First-principles data

[G₀W₀@r2SCAN] rutile TiO2 [P42/mnm, tetragonal], on the r2SCAN structure: calculated band gap = 3.20 eV; vs lab value: band gap = 3.03 eV (rutile)